Simulation summary

* V₂WTi₂C₅ in R3̄m: PBEsol volume per atom 9.5 Å^3/atom
* wurtzite ZnTe in P63mc: PBE computed smallest direct gap 1.135 eV [expt.: ZnTe (P63mc): band gap 2.3 eV (nanostructure, micro-photoluminescence of single nanowires at room temperature)]
* SnSi₂Ge₃ in C222, +2% biaxial strain parallel to (001), zero out-of-plane strain: PBEsol mean in-plane stress (negative in compression) 2.969 GPa
* Pd₂AuHg in Fm3̄m: SevenNet-l3i5 (machine-learned potential) (remark: without LO-TO splitting) highest phonon wavenumber at q = 0 (without LO–TO splitting) 143 cm-1
* PbSnF₂Cl₂ in P4mm: r²SCAN (remark: doubtful) directional harmonic mean hole mass ⟨1/m_h*⟩⁻¹ 1.161 m₀
* Mg₂GeZnO₄ in P4mm: AM05 computed bandgap energy 0.73 eV
* ordered BaZr₀.₅Ti₀.₅O₃ in P4/mmm, biaxial ε_∥ = +1%, (110) plane: r²SCAN average electron effective mass 0.70 m₀
* TaW₂ReSe₈ in Pmm2: PET-OMat-S (machine-learned potential) (remark: doubtful: it includes the strain energy of another functional's geometry) heat of formation -0.49 eV atom⁻¹
* Ti₈Al₂C₃N₃ in P3̄m1, constrained to the Hf₈Al₂C₃N₃ lattice: PBE (remark: doubtful: the average over energy may be far from the value at the Fermi level itself, and can even change the other way) D(E) averaged from about 0.4 eV below to about 0.4 eV above E_F 0.493 states/eV per atom
* Li₈HfO₆ in R3̄: TASK (remark: doubtful) average electron effective mass 1.84 m₀
* ordered W₀.₂₅Mo₀.₇₅ in Pmma, ε = +3.6% along [001], all other strain components zero: PET-MAD-S 1.6 (machine-learned potential) strain energy 21.17 meV/atom, longitudinal stress in uniaxial tension (+) or compression (−) 11.66 GPa
* Mo4AlS8 in F-43m, +1.5% biaxial strain in the (001) plane, other dimensions held: PBEsol max. atomic spin moment m_s 0.131 Bohr magnetons, strain energy 4.962 meV/atom, mean in-plane stress (negative in compression) 3.256 GPa
* Ta₁₁Nb₂Cr₆Fe₇ in R3̄m: PBE cell parameter a 4.914 Å, lattice constant c 55.03 Å
* NaCl: HSE06@PBE computed smallest direct gap 6.494 eV [expt.: band gap 8.6 eV (298 K)]
* YNi2B2C in I4/mmm, -2% uniaxial strain along [001]: PBE mean lateral strain ε_lat 0.697 %
* Heusler AuAgZn₂: PBEsol lowest zone-center optical phonon frequency (negative if imaginary) 99.73 cm-1
* SnMoSe4 in P3m1: vdW-DF-C09 heat of formation -0.31 eV atom⁻¹
* W₂ReO₉ in Cmmm, +0.75% axial strain in the [100] direction: LDA strain energy 0.515 meV/atom, longitudinal stress in uniaxial tension (+) or compression (−) 1.702 GPa
* MgZn₂O₃ in Cmc2₁, ordered Cmc21 structure with 44% unlike-atom pairs: PBE volume per atom 12.3 Å^3/atom
* K₄ScTaCl₁₂ in R3̄m: PBEsol (remark: doubtful) average electron effective mass 1.82 m₀
* PbGe₂C in P6̄m2: AM05 heat of formation 0.68 eV atom⁻¹
* LiCaAlSb₂ in Pmmm: PBE ρ 3.141 g/cm³, ⟨d_NN⟩ 2.900 Å, cell parameter a 4.346 Å, b lattice parameter 5.343 Å, lattice constant c 7.228 Å, average distance from the Sb site to its 4 nearest neighbors 2.826 Å
* ordered Hf₀.₄Ti₀.₆N in I4/mmm: PET-OMat-S (machine-learned potential) heat of formation -1.77 eV atom⁻¹
* BaMg₁₄Ga in Amm2: r²SCAN volume per atom 24.2 Å^3/atom
* ordered In₀.₅Ga₀.₅S₀.₂₅Se₀.₇₅ in P3m1, +2% biaxial strain parallel to (0001), zero out-of-plane strain: HSE06@PBE computed bandgap energy 0.97 eV
* SiO₂ in C2/c: PBEsol+D3 (remark: doubtful: it relaxed to a cell whose proportions differ from the given one's by over 8%) heat of formation -2.83 eV atom⁻¹ [expt.: SiO2 (alpha, P3121): formation enthalpy -910.94 kJ/mol (298 K)]
* ordered Ge₀.₁₂₅Si₀.₈₇₅ in Amm2, under an applied pressure of 4.5 GPa: LDA computed smallest direct gap 0.511 eV
* CuAlSiSe4 in I-4: PBE static ε_r 10.2
* ordered Ta₀.₅Nb₀.₅O₂ in Pmmm, under an applied pressure of 9 GPa: r²SCAN D(E) averaged from about 0.4 eV below to about 0.4 eV above E_F 0.368 states/eV per atom
* HfZrC2 in R-3m, at 5 GPa: PBE D(E) averaged from about 0.2 eV below to about 0.2 eV above E_F 0.146 states/eV per atom
* GeTi₃O₈ in P312, -4.5% axial strain in the [0001] direction: rigid-ion Morse (force field) (remark: doubtful) strain energy 15.83 meV/atom, longitudinal stress in uniaxial tension (+) or compression (−) -4.842 GPa
* open-framework Si (Si24) in Cmcm, biaxial ε_∥ = -1.5%, (100) plane: r²SCAN+rVV10 volume per atom 21.1 Å^3/atom [expt.: unstrained Si (Fd-3m): volume 20.02 Å³/atom (298 K, diffraction)]